First-principles data

Formula & Symmetry & System & Functional & Remark & Result & lab value \\
\hline
Sr$_3$EuSi$_8$ & R32, no. 155 & - & SevenNet-0 (machine-learned potential) & - & elastic tensor component C$_{11}$ 72.95 GPa; elastic tensor component C$_{12}$ 54.73 GPa; elastic tensor component C$_{13}$ 47.94 GPa; elastic tensor component C$_{33}$ 85.89 GPa; elastic tensor component C$_{44}$ 4.91 GPa & - \\
SnWO5 & I4mm & - & DFT (r2SCAN) & doubtful: it includes the strain energy of another functional's geometry & formation energy from the elements -1.85 eV per atom & - \\
ordered Si$_{1.5}$Ge$_{1.5}$N$_4$ & Pm, no. 6 & (001)-plane biaxial strain: -1.2% & DFT-PBE & - & mean in-plane stress σ$_∥$ (positive = tensile) -4.875 GPa & - \\
In$_3$GaTe$_2$Se$_2$ & F222, no. 22 & at 3 GPa & HSEsol & - & calculated band gap 0.00 eV & - \\
GaAlAsSb & P3m1, no. 156 & - & PBE+D3(BJ) & - & formation energy from the elements -0.20 eV per atom & - \\
Y$_2$TaNbO$_8$ & C222, no. 21 & at 6 GPa & DFT-PBE & - & first-shell O bond distance (max.) 2.135 Å; relative volume change -3.559 % & - \\
gallium(II) sulfide (GaS) & - & 2D form & DFT (LDA) & - & ionization energy 5.97 eV & - \\
Cr3PtN & Pm-3m & +3.6% biaxial strain in the (111) plane, other dimensions held & DFT-PBEsol & doubtful & elastic strain energy 54.58 meV per atom; mean in-plane stress σ$_∥$ (positive = tensile) 20.50 GPa & - \\
GeSi$_2$O$_6$ & C222, no. 21 & +3.6% (100) biaxial strain, out-of-plane dimension fixed & PBE0@PBE & - & calculated band gap 6.70 eV & - \\
thallium iodide (TlI) & - & 2D form, in-plane strain: +0.5%, biaxial & DFT (LDA) & - & CBM depth below vacuum 2.87 eV & - \\
ScNbSe4 & P-6m2 & +2.4% biaxial strain in the (0001) plane, other dimensions held & PBE+D3(BJ) & - & mean density of states in a window of roughly ±0.2 eV centred on E$_F$ 1.135 states/eV per atom; mean in-plane stress σ$_∥$ (positive = tensile) 3.003 GPa & - \\
Na$_2$Hf$_3$Cl$_8$ & R3m, no. 160 & - & WC & - & calculated band gap 0.31 eV & - \\
GaBP$_2$ & P3m1, no. 156 & - & DFT (r2SCAN) & - & formation energy from the elements -0.22 eV per atom & - \\
YScInN3 & P3m1 & - & vdW-DF2 & - & calculated band gap 1.29 eV & - \\
Cu3Zn & Pm-3m & - & r2SCAN+rVV10 & - & mean Fermi speed 10.85 10⁵ m/s & - \\
CrN & P-6m2 & - & AM05 & - & mean density of states in a window of roughly ±0.2 eV centred on E$_F$ 0.656 states/eV per atom; mean Fermi speed 3.473 10⁵ m/s & - \\
zinc blende gallium phosphide & - & (110)-plane biaxial strain: +2% & PW91 & - & lowest Γ-point phonon frequency excluding acoustic modes (imaginary reported as negative) 333.1 cm-1 & - \\
InAlPAs & Pmm2, no. 25 & - & GW (G0W0 from LDA) & - & calculated direct band gap 1.257 eV & - \\
Y2InN3 & P-3m1 & at 10 GPa & DFT-PBE & - & calculated direct band gap 1.956 eV & - \\
anatase-type ZrO2 & I41/amd & - & DFT-PBEsol & without LO-TO splitting & highest phonon wavenumber at q = 0 (without LO–TO splitting) 618 cm-1 & ZrO2 (monoclinic, P21/c): highest zone-centre phonon 753 cm⁻¹ (powder, Raman spectroscopy) \\
bismuth sulfide (Bi$_2$S$_3$) & - & 2D form, in-plane strain: +3.6%, biaxial & SevenNet-0 (machine-learned potential) & without LO-TO splitting & highest phonon wavenumber at q = 0 (without LO–TO splitting) 229 cm-1 & - \\
Cd3ZnS4 & Cmmm & - & AM05 & - & volume per atom 18.9 A^3/atom & - \\
Ga$_4$AlP$_2$As$_3$ & R3m, no. 160 & (0001)-plane biaxial strain: -2.25% & GFN1-xTB (tight binding) & - & volume per atom 22.2 A^3/atom & - \\
Ge3SSeTe & I4mm & - & DFT-PBE & - & formation energy from the elements -0.14 eV per atom & - \\